Calculated properties

formula  space group  experimental value  theory  shear modulus G [GPa]  Young's modulus (Y) [GPa]  Poisson ratio (ν)  ρ_calc [g/cc]  K [GPa]  A_U
tetragonal AuMgLaGe₂  I-4m2, #119  -  DFT-r2SCAN  31.2  83.0  0.33  7.93  81.3  0.49
NASICON-type magnesium titanium phosphate  -  -  DFT-r2SCAN  61.0  155  0.27  2.99  107  0.35
orthorhombic SnRh₃Ba₃  Cmcm, #63  -  DFT-r2SCAN  18.8  50.1  0.33  7.24  48.6  0.24
tetragonal AlPt₆Cr  P4/mmm, #123  -  DFT-r2SCAN  89.7  239  0.33  17.5  241  0.25
monoclinic Zr₂AgTeO₈  C2/m, #12  -  DFT-r2SCAN  69.9  187  0.34  6.04  187  2.2
tetragonal Ag₄CuSc₅  P4/mmm, #123  -  DFT-r2SCAN  36.2  95.9  0.32  6.19  90.3  0.62
orthorhombic Ga₃Fe₁₃  Amm2, #38  -  DFT-r2SCAN  63.8  168  0.32  8.02  154  4.1
orthorhombic W₃Ti  Immm, #71  -  DFT-r2SCAN  94.5  252  0.34  15.7  256  0.08
monoclinic VNbS₄  Pm, #6  -  r2SCAN+rVV10  30.2  75.0  0.24  4.01  36.0  5.1
orthorhombic strontium indium sulfide  Cccm, #66  -  r2SCAN+rVV10  22.0  55.6  0.26  4.12  37.6  0.65
eitelite Na₂MgC₂O₆  -  density = 2.729 g/cm³ (288 K), bulk modulus = 71.1 GPa (single crystal, synchrotron single-crystal XRD in a diamond-anvil cell to 13.7 GPa)  DFT-r2SCAN  41.5  105  0.27  2.77  73.1  1.9
tetragonal Co₄YCaP₄  P4/mmm, #123  -  DFT-r2SCAN  102  242  0.19  5.86  128  0.27